Computed values

We ran HISS on W₆MoRh (Cmmm, #65) and found that its average volume per atom is 15.4 Å3/atom.

We ran r²SCAN+D3(BJ)-ATM on HfSn₂O₆ (R-3, #148) (at a pressure of 2 GPa) and found that its average volume per atom is 13.0 Å3/atom.

When Cs₂BiF₆ (P-3m1, #164) is calculated with r²SCAN (remark: doubtful: the average over energy may be far from the value at the Fermi level itself, and can even change the other way), the DOS within ~0.4 eV of EF is 0.305 states/eV per atom.

When NbRuSi (I4mm) is calculated with GGA-PBEsol, the DOS within ~0.2 eV of EF is 0.618 states/eV per atom, the Fermi velocity averaged over the Fermi surface is 3.832 10⁵ m/s, the Voigt–Reuss–Hill shear modulus is 106.8 GPa, the polycrystalline Young's modulus (Hill) is 278.3 GPa, the elastic constant C11 is 423.9 GPa and the elastic constant C12 is 123.2 GPa.

We ran HSE06 on SnO2 (C2/m) and found that its lowest optical phonon frequency at Γ (imaginary shown as negative) is 137.3 cm⁻¹.

We ran HISS on La₂In₂O₂Se₃S (Pmc2₁, #26) and found that its computed band-gap energy is 2.38 eV.

We ran HSE06 on ordered ZnGePSb₀.₅As₀.₅ (P1, #1) and found that its computed min. direct gap is 1.224 eV.

We ran r²SCAN on MnCo2Sn (Fm-3m) (-3% biaxial strain in the (001) plane) and found that its total magnetic moment per atom is 1.29 μB/atom. In experiments on unstrained MnCo2Sn (Fm-3m), the saturation moment per atom is 1.27 μB (saturation magnetisation).

When ordered MnS₀.₂₅Se₀.₇₅ (Cm, #8) (with the lattice vectors of Zn₄SSe₃) is calculated with HSE06, the total magnetic moment per atom is 2.50 μB/atom.

When ordered Al₁.₅Ga₀.₅CO (Fmm2, #42) is calculated with LDA, the average volume per atom is 11.1 Å3/atom.

When Ag₃In (P6₃/mmc, #194) (with the lattice vectors of Pd₃In) is calculated with LDA, the computed band-gap energy is 0.00 eV.

We ran r²SCAN on Ba₂PdCu (R3m, #160) and found that its ρλ figure of merit for basal-plane transport is 16.79 10⁻¹⁶ Ω m² and its ρ0 × λ (∥ c) is 22.30 10⁻¹⁶ Ω m².

We ran r²SCAN on MgZrIrCo (F-43m, #216) (biaxially strained by -1.5% in the (110) plane) and found that its lowest optical phonon frequency at Γ (imaginary shown as negative) is 175.8 cm⁻¹.

We ran r²SCAN+rVV10 on TiFe₃CoAu (R3m, #160) (remark: doubtful) and found that its DOS within ~0.4 eV of EF is 0.683 states/eV per atom, its degree of spin polarisation around EF is -52.75 %, its largest atomic spin magnetic moment is 2.703 μ_B and its ΔH_mix relative to TiCo₄Au (F-43m) and TiFe₄Au (F-43m) is -26.58 meV per atom.

When chalcopyrite AgGaSe2 (I-42d) (at 1.5 GPa) is calculated with GGA-PBEsol (remark: without LO-TO splitting), the highest-frequency Γ mode without LO–TO splitting is 246 cm⁻¹. Experimentally, AgGaSe2 (I-42d) at ambient pressure has a highest zone-centre phonon of 252 cm⁻¹ (by infrared spectroscopy).

When CrAu₅ (Pmmm, #47) is calculated with MS0, the total magnetic moment per atom is 0.00 μB/atom.

We ran r²SCAN on ordered Ba₀.₅Ca₀.₅S (R-3m, #166) and found that its mass density is 3.599 g/cm^3, its ⟨dNN⟩ is 2.980 Å, its length of lattice vector a is 4.275 Å, its cell length c is 21.13 Å and its Ba-site bond length averaged over the 6 nearest neighbours is 3.147 Å.

When ilmenite-type zinc metagermanate (biaxially strained by +1.2% in the (0001) plane) is calculated with DSH, the computed min. direct gap is 5.611 eV.

We ran MN15-L on magnesium boron nitride (P4/mmm, #123) (biaxially strained by +1% in the (001) plane) and found that its computed band-gap energy is 0.43 eV.

We ran HSE06 on ordered Ba₀.₅Sr₀.₅Ta₂O₆ (P2/m, #10) (remark: doubtful: the cell and its end members may not have kept one structure) and found that its ΔH_mix relative to BaTa₂O₆ (Pbam) and SrTa₂O₆ (Pbam) is 3.917 meV per atom.

We ran r²SCAN on KMg₄Sb₃ (R-3m, #166) (biaxially strained by +3% in the (0001) plane) and found that its lowest optical phonon frequency at Γ (imaginary shown as negative) is 49.54 cm⁻¹.

We ran r²SCAN on Nb₂V₃Fe (R-3m, #166) (biaxially strained by +3% in the (0001) plane) and found that its strain perpendicular to the (0001) plane is -3.248 %.

When lithium aluminum telluride (P-3m1, #164) is calculated with AM05, the conduction-band effective mass is 0.26 m₀.

When Al₄Ga₂N₃P₃ (Cm, #8) is calculated with BEEF-vdW, the ΔEf is -0.51 eV atom⁻¹.